Q: What does r2SCAN+rVV10 give for Cr$_{2}$CBr$_{2}$ (space group P$\bar{3}$m1, no. 164)?
A: The ΔE$_{f}$ is -0.51 eV/atom.

Task: estimate the HSE06 result for BeSiO3 (space group Aem2).
Answer: theoretical smallest direct band-gap energy E$_{g}$,dir 7.77 eV

Task: estimate the r2SCAN result for Cu$_{4}$MnS$_{4}$ (space group I$\bar{4}$2m, no. 121).
Answer: volume 16.8 A^3/atom

Q: What does r2SCAN give for orthorhombic LiThFeH5 (space group #44)?
A: The ΔE$_{f}$ is -0.41 eV/atom.

Q: What does r2SCAN+rVV10 give for TlAuSe$_{2}$ (space group P4/mbm, no. 127)?
A: The ΔE$_{f}$ is -0.25 eV/atom.

Q: What does PBE give for Rb$_{4}$ZnCrSe$_{4}$ (space group Cmme, no. 67)?
A: The theoretical smallest direct band-gap energy E$_{g}$,dir is 1.22 eV.

Task: estimate the r2SCAN+U result for LaCoO$_{3}$ (lanthanum cobaltate) (space group P$\bar{1}$, no. 2).
Answer: magnetization 0.41 T
In the lab, LaCoO3 (phase not stated) shows a saturation moment per atom of 0.12 μB (10 K, tensile-strained epitaxial film on LSAT(110), magnetization curve).

Task: estimate the r2SCAN result for SrPdCd2 (space group Cmcm).
Answer: ρ 7.22 g/cm³, signed distance to the hull of all other phases (positive above) -23 meV per atom, cohesive energy per atom 2.53 eV/atom and Fermi-level density of states 0.55 per eV per atom

Task: estimate the r2SCAN result for Mg$_{2}$V$_{2}$O$_{7}$ (magnesium pyrovanadate) (space group P$\bar{3}$1m, no. 162).
Answer: volume 14.1 A^3/atom
Measurements on Mg2V2O7 (P-1) find a volume of 12.13 Å³/atom (diffraction).

Q: What does r2SCAN give for LiNbB$_{3}$ (space group R$\bar{3}$m, no. 166)?
A: The ρ is 4.20 g/cm³, the cohesive energy per atom is 5.90 eV/atom and the Fermi-level density of states is 0.24 per eV per atom.

Task: estimate the r2SCAN result for EuMg$_{2}$As$_{2}$ (space group P$\bar{3}$m1, no. 164) (remark: the magnetic order is undecided).
Answer: net magnetization 1.40 μB/atom

Task: estimate the HSEsol result for Cs2AgCuCl6 (space group I4/mmm).
Answer: net magnetization 0.00 μB/atom